Simulation summary

We ran r2SCAN+D3(BJ)-ATM on CaGa2TiO6 in R3 (remark: doubtful) and found that its hole conductivity effective mass (directional harmonic mean) is 3.016 m0.
We ran r2SCAN on ordered Fr2KI0.5Br2.5 in Cm, No. 8 (remark: doubtful) and found that its hole conductivity effective mass (directional harmonic mean) is 2.778 m0.
When CsScSe2 in C2/c, No. 15 is calculated with optB88-vdW, the hole conductivity effective mass (directional harmonic mean) is 1.389 m0.
We ran r2SCAN+rVV10 on MgZn5S4Te2 in Cm, No. 8 (remark: doubtful) and found that its hole conductivity effective mass (directional harmonic mean) is 0.524 m0.
When AgBi3O6 in P2/m, No. 10 is calculated with PBEsol+U (remark: doubtful), the hole conductivity effective mass (directional harmonic mean) is 2.766 m0.
When CdZn2SSe2 in Cm, No. 8 is calculated with r2SCAN+D3(BJ)-ATM, the hole conductivity effective mass (directional harmonic mean) is 0.328 m0.
When ordered SrBr0.5Cl1.5 in P-4m2, No. 115 is calculated with r2SCAN (remark: doubtful), the hole conductivity effective mass (directional harmonic mean) is 1.085 m0.
When YTeBr in P4/nmm, No. 129 is calculated with LDA (remark: doubtful), the hole conductivity effective mass (directional harmonic mean) is 0.354 m0.
When SrH2PbO2Br2 in Cm, No. 8 is calculated with rMS-RPBEl, the hole conductivity effective mass (directional harmonic mean) is 2.134 m0.
When BaLuO6Br in P312, No. 149 is calculated with TASK (remark: doubtful), the hole conductivity effective mass (directional harmonic mean) is 4.848 m0.
We ran LDA on B3NP2 in Imm2, No. 44 and found that its hole conductivity effective mass (directional harmonic mean) is 0.291 m0.
We ran LDA on Rb2TeS2 in Cmc21, No. 36 and found that its hole conductivity effective mass (directional harmonic mean) is 0.506 m0.
When ordered Fr2KI2.5Br0.5 in C2/m, No. 12 is calculated with r2SCAN+D3(BJ) (remark: doubtful), the hole conductivity effective mass (directional harmonic mean) is 1.446 m0.
When ordered Si0.75Ge0.25N in Pm, No. 6 is calculated with r2SCAN, the hole conductivity effective mass (directional harmonic mean) is 0.420 m0, the highest Γ-point phonon frequency of the simulation cell is 989.6 cm⁻¹ and the ΔH_mix relative to SiN (Pnnm) and GeN (Pnnm) is 4.048 meV per atom.
When CaLaAgSe3 in P21/m, No. 11 is calculated with PBEsol, the hole conductivity effective mass (directional harmonic mean) is 0.550 m0, the shear modulus (VRH average) is 27.98 GPa, the VRH Young's modulus is 70.77 GPa, the VRH Poisson's ratio is 0.265 and the longitudinal sound speed in the polycrystalline material is 3.893 km s⁻¹.
When Sr6SnS8 in Fm-3m is calculated with PBEsol, the hole conductivity effective mass (directional harmonic mean) is 0.585 m0, the shear modulus (VRH average) is 28.90 GPa, the VRH Young's modulus is 72.16 GPa, the elastic modulus C11 is 103.5 GPa and the elastic modulus C12 is 19.92 GPa.
When Ba3ZnO4 in Cmmm, No. 65 is calculated with PBEsol, the hole conductivity effective mass (directional harmonic mean) is 0.820 m0 and the highest Γ-point phonon frequency of the simulation cell is 455.6 cm⁻¹.
We ran r2SCAN+D3(BJ) on Ca2SrWO6 in C2/m, No. 12 (remark: doubtful) and found that its hole conductivity effective mass (directional harmonic mean) is 2.868 m0.
When Li5PSe in P4/mmm, No. 123 is calculated with PBEsol (remark: doubtful), the hole conductivity effective mass (directional harmonic mean) is 0.449 m0.
When KN3 in R-3m, No. 166 is calculated with WC, the hole conductivity effective mass (directional harmonic mean) is 2.140 m0, the shear modulus (VRH average) is 4.52 GPa, the VRH Young's modulus is 12.52 GPa, the elastic modulus C11 is 21.90 GPa and the elastic modulus C12 is 10.68 GPa.
We ran PBEsol on Ca4AsS2Cl in I4/mmm, No. 139 and found that its hole conductivity effective mass (directional harmonic mean) is 0.468 m0, its shear modulus (VRH average) is 34.86 GPa, its VRH Young's modulus is 85.20 GPa, its elastic modulus C11 is 124.1 GPa, its elastic modulus C12 is 19.33 GPa and its elastic modulus C13 is 19.04 GPa.
We ran PBEsol on SrSi2 in Pnma, No. 62 and found that its hole conductivity effective mass (directional harmonic mean) is 0.301 m0, its shear modulus (VRH average) is 24.68 GPa, its VRH Young's modulus is 61.27 GPa, its highest Γ-point phonon frequency of the simulation cell is 487.2 cm⁻¹, its VRH Poisson's ratio is 0.241 and its longitudinal sound speed in the polycrystalline material is 4.725 km s⁻¹. In the lab, SrSi2 (P4132) shows a hole mass of 0.171 m_e (single crystal, Shubnikov-de Haas).
We ran rVV10 on Li2HfI6 in R-3 and found that its hole conductivity effective mass (directional harmonic mean) is 0.542 m0, its shear modulus (VRH average) is 9.81 GPa, its VRH Young's modulus is 24.75 GPa, its elastic modulus C11 is 36.95 GPa and its elastic modulus C12 is 11.95 GPa.
We ran PBEsol on Mg2CdZnTe4 in Amm2 and found that its hole conductivity effective mass (directional harmonic mean) is 0.308 m0, its shear modulus (VRH average) is 14.22 GPa, its VRH Young's modulus is 38.15 GPa, its VRH Poisson's ratio is 0.341 and its longitudinal sound speed in the polycrystalline material is 3.522 km s⁻¹.